DFT results

r2SCAN run on Ag (Fm-3m) finished: volume = 17 Å³ per atom; vs measured: volume = 16.87 Å³/atom (diffraction)
PBEsol run on trigonal AuBiS2 (P3m1) finished: formation energy = 0.0 eV per atom
revPBE+D3(BJ) run on trigonal SrMg2F6 (P-3m1) finished: electron effective mass = 0.51 electron masses
PBE run on anti-rutile Ti2N finished: lowest optical phonon at the zone centre (negative if imaginary) = 75.24 cm⁻¹
r2SCAN run on trigonal HfNb3Mo2C3 (P3m1) finished: density = 9.160 g/cm³, mean distance to the nearest neighbour = 2.174 Å, lattice constant a = 3.124 Å, lattice constant c = 14.70 Å, mean distance from the Hf site to its 3 nearest neighbours = 2.246 Å
r2SCAN run on TiMoCoAu (P4mm), +1.6% biaxial strain in the (001) plane finished: density of states within about 0.2 eV of the Fermi level = 1.000 states/eV per atom, mean Fermi velocity = 2.612 10⁵ m/s
PBEsol run on monoclinic Ga4Al2Sb2PN3 (Pm), +1.6% uniaxial deformation along [001] finished: volume = 18 Å³ per atom
PBE run on orthorhombic GeSiO4 (Cmmm), +1.2% uniaxial deformation along [100] (remark: without LO-TO splitting) finished: highest zone-center phonon = 837 cm⁻¹